## silver antimony sulfide (Pnma), -0.5% biaxial strain parallel to (010)
PBEsol results
V/N: 22.5 Å3/atom
experiment: unstrained AgSbS2 (C2/c): volume = 23.17 Å³/atom (diffraction)

## CrRh2 (Cm)
HSE06 results
V/N: 12.7 Å3/atom

## ordered Sc$_{0.6}$Ga$_{0.4}$N (I$\bar{4}$m2)
r2SCAN results
V/N: 13.3 Å3/atom

## NaBe$_4$Bi$_3$ (R$\bar{3}$m)
PBEsol results
V/N: 21.4 Å3/atom

## L12 CrPd$_3$, -0.8% biaxial strain parallel to (001)
r2SCAN+rVV10 results
V/N: 14.5 Å3/atom

## potassium hexaboride (Pm$\bar{3}$m)
LDA results
V/N: 10.3 Å3/atom

## V$_4$RhPt (F$\bar{4}$3m), +2.4% biaxial strain parallel to (001)
PET-OMAD-S (machine-learned potential) results
V/N: 13.4 Å3/atom

## NaCaIrH$_6$ (P4/nmm)
PBEsol results
V/N: 10.4 Å3/atom

## MgGeAs2 (I-42d), at 2 GPa
HSE06 results
V/N: 23.9 Å3/atom

## Nb$_2$Fe$_3$Mo (R$\bar{3}$m)
HISS results
V/N: 13.4 Å3/atom

## Sc$_2$FeCo$_3$ (R$\bar{3}$m)
PBEsol results
V/N: 13.1 Å3/atom

## Ga$_3$B$_5$N$_6$As$_2$ (Pmm2)
rev-vdW-DF2 results
V/N: 13.6 Å3/atom